Computed values

Experimentally, CdIn2S4 (Fd-3m) has a band gap of 2.3 eV (thiospinel, powder, UV-vis/NIR diffuse reflectance). Calculations on cubic CdIn<sub>2</sub>S<sub>4</sub> (at the r2SCAN geometry) with QSGW yield a calculated band gap of 2.77 eV.